Computed values

Hf2SnSiO8 (space group I-4m2) | revTPSS | mean electron effective mass: 0.53 electron masses
Al2Sn2SeS3 (space group Fmm2) | MACE-MPA-0 (machine-learned potential) | shear modulus (Hill average): 18.27 GPa | Young's modulus (Hill average): 46.16 GPa | highest zone-centre vibration of the computed cell: 448.1 cm⁻¹ | energy of mixing from AlSnS2 and AlSnSe2 in the I4/mcm structure: 1.508 meV/atom | Poisson's ratio (Hill average): 0.263 | longitudinal speed of sound in a polycrystal: 3.799 km/s
W2AlC (space group P63/mmc) | optB88-vdW | density of states within about 0.2 eV of the Fermi level: 0.666 states/eV per atom
GeBiSe3 (space group P-31m) | HSE06+D3(BJ) | mean electron effective mass: 0.13 electron masses
Zr4N (space group Cmmm) | DFT (PBEsol) | lowest optical phonon at the zone centre (negative if imaginary): 34.01 cm⁻¹
Sn2Ge3Se2Te2S (space group Cm) | r2SCAN meta-GGA | computed band gap: 0.26 eV
CaAu2In2 (space group I4/mmm) | r2SCAN meta-GGA | volume: 23.7 Å³ per atom
2H-WS2 (space group P63/mmc), -1.5% uniaxial strain along [1-100] | r2SCAN+D3(BJ) | volume: 17.8 Å³ per atom [observed: unstrained WS2 (P63/mmc): volume 17.68 Å³/atom (diffraction)]